Simulation summary

Li2PaSe3 (space group Immm) | r²SCAN+rVV10 shifted to the HSE06 gap | theoretical onset–gap separation (E_onset − E_gap) 0.07 eV | photon energy at which the direct absorption coefficient reaches 10 μm⁻¹ 3.81 eV | direct absorption coefficient at 589 nm 1.5 per μm | theoretical maximum power conversion efficiency of a 0.5 μm thick solar cell from direct absorption 17.2 %
chromium disilicide (CrSi₂) (space group Fddd) | r2SCAN meta-GGA | band gap pressure coefficient 7.4 meV/GPa | theoretical band-gap deformation potential dE_g/d ln V -1.59 eV | theoretical direct-gap volume deformation potential aV -1.90 eV | bulk modulus of elasticity 215 GPa; vs expt.: CrSi2 (P6222): bulk modulus = 172 GPa (single crystal)
Hg₂Te₂O₇ (space group C2/c) | r2SCAN meta-GGA | DOS effective mass md* of the conduction band 2.0 m0 | 300 K effective density of conduction-band states NC 7.3e+19 cm⁻³ | ΔE to next CB 0.13 eV | mh* 8.0 m0 | hole DOS effective mass 11 m0 | valence-band effective DOS at 300 K 8.7e+20 cm⁻³
Li3ZrV2Se6 (space group C2/m) | r2SCAN meta-GGA | net magnetic moment μ 0.00 Bohr magnetons per atom
SrMg₂Ag₂Sn₂ intermetallic (space group R3̄m) | r2SCAN meta-GGA | average QTAIM atomic volume of Sr 21.7 Å^3 | average QTAIM atomic volume of Mg 7.0 Å^3 | average QTAIM atomic volume of Ag 27.7 Å^3 | average QTAIM atomic volume of Sn 39.7 Å^3
La₃FeC₃ (lanthanum iron carbide) (space group Cmcm) | r2SCAN meta-GGA | net magnetic moment μ 0.00 Bohr magnetons per atom
PdAg2Au (space group P4/mmm) | r2SCAN meta-GGA (remark: metallic, and in good metals electrons carry most of the heat) | Pugh's ratio B/G 3.81 | longitudinal wave speed cL 3.74 km s⁻¹ | speed of sound (transverse waves) 1.65 km s⁻¹ | vm 1.86 km s⁻¹ | ΘD 217 K | minimum lattice thermal conductivity 0.60 W m⁻¹ K⁻¹
AgZnF₆ (silver zinc fluoride) (space group P3̄1c) | r2SCAN meta-GGA | energy separation to the next valence band of the same spin 0.03 eV
CaEuRh₂Sn₄ intermetallic (space group Amm2) | r2SCAN meta-GGA | minimum rhodium–tin bond distance d_min 2.73 angstrom | minimum calcium–rhodium bond distance d_min 3.05 angstrom | minimum europium–rhodium bond distance d_min 3.05 angstrom
KEuBr₃ (potassium europium bromide) (space group R3̄) | r²SCAN+rVV10 | μ_Eu 6.90 μ_B
Rb₂BaMgF₆ (rubidium barium magnesium fluoride) (space group P2₁/c) | r2SCAN meta-GGA | energy above the hull (EAH) 70 meV per atom | cohesive energy (E_coh) 4.59 eV/atom | calculated density 4.14 g/cm^3
Fr2In4O7 (space group P-31m) | HSE06 hybrid DFT | theoretical band gap 2.76 eV